DFT results

ScRh2PtB (P4/mmm) / GGA-PBEsol / volume: 13.8 Å³/atom
YS2 (C2/m) / r²SCAN / volume: 23.0 Å³/atom
Zr4Si4Se3S (I4mm) / PET-OMAD-S (machine-learned potential) / volume: 17.6 Å³/atom
Pd3PtNi4Ge2Si2 (I4mm) / r²SCAN / volume: 13.1 Å³/atom
GeN (Pnnm) / PET-OMAD-S (machine-learned potential) / volume: 14.6 Å³/atom
Ge2BiSbTe5 (Cm) / GGA-PBEsol / volume: 30.7 Å³/atom
WZ InAs, uniaxial strain ε = +2% along [11-20] / r2SCAN+D3(BJ)-ATM+SOC / volume: 28.4 Å³/atom [measured: unstrained InAs (F-43m): volume 27.79 Å³/atom (diffraction)]
K2TeO3 (Cc) / MACE-MPA-0 (machine-learned potential) / volume: 20.8 Å³/atom [measured: K2TeO3 (P-3): volume 20.11 Å³/atom (diffraction)]
cubic antiperovskite Ca3GeO / SevenNet-0 (machine-learned potential) / volume: 21.3 Å³/atom [measured: volume 21.14 Å³/atom (diffraction)]
RbAuS (Cmcm) / optB88-vdW / volume: 30.0 Å³/atom [measured: volume 29.63 Å³/atom (diffraction)]
Zn4AsPN6 (Cm) / HSE06 / volume: 11.0 Å³/atom
Mo3WN2 (Pmm2), uniaxial strain ε = +2% along [001] / r²SCAN / volume: 12.1 Å³/atom
CaTiF6 (Fm-3m), uniaxial strain ε = +2% along [110] / LDA / volume: 16.8 Å³/atom [measured: unstrained CaTiF6 (R-3m): volume 16.99 Å³/atom (diffraction)]
HfZr4S10 (C2/m) / rVV10 / volume: 23.0 Å³/atom
TiTa2SiC4 (P3m1) / HSEsol / volume: 12.6 Å³/atom
HfW2TiO8 (Cmmm) / PET-OMAD-S (machine-learned potential) / volume: 11.3 Å³/atom
NbRuMo (P3m1) / GGA-PBEsol / volume: 15.4 Å³/atom
Pb4ZnS4Te (Imm2) / PET-MAD-S 1.6 (machine-learned potential) / volume: 33.3 Å³/atom
LaOsSi3 (I4mm), -3% biaxial strain parallel to (001) / optB88-vdW / volume: 18.1 Å³/atom
PtNi5 (P-6m2), -1.5% biaxial strain in the (0001) plane / MS-B86bl / volume: 11.5 Å³/atom
Sr5MgS6 (C2/m), uniaxial strain ε = +2.4% along [010] / r²SCAN / volume: 26.3 Å³/atom
MnPd2Ga (Fm-3m) / optPBE-vdW / volume: 15.0 Å³/atom
Al2Hf2O7 (C2/m) / r²SCAN / volume: 12.3 Å³/atom
ZnPb2Se3 (P-3m1) / GGA-PBEsol / volume: 24.7 Å³/atom
K5RbTe2F2 (I4/mmm) / r²SCAN / volume: 29.9 Å³/atom
Ag4CuAu3Sb4 (I-42m) / MACE-MPA-0 (machine-learned potential) / volume: 21.6 Å³/atom
TaRhNi2 (P4/mmm) / r²SCAN / volume: 12.9 Å³/atom
HfS2Br2 (P-1) / r2SCAN+D3(BJ) / volume: 26.0 Å³/atom
Mg2Cd4TeSSe4 (C2/m), -1.5% biaxial strain parallel to (001) / GGA-PBEsol / volume: 21.7 Å³/atom
In6AlAs6Sb (R3m) / HISS+SOC / volume: 27.9 Å³/atom
BaCaNi2Ru2Ge4 (C222) / GGA-PBEsol / volume: 18.2 Å³/atom
Pd10ZnAg (C2/m) / HSE06 / volume: 15.0 Å³/atom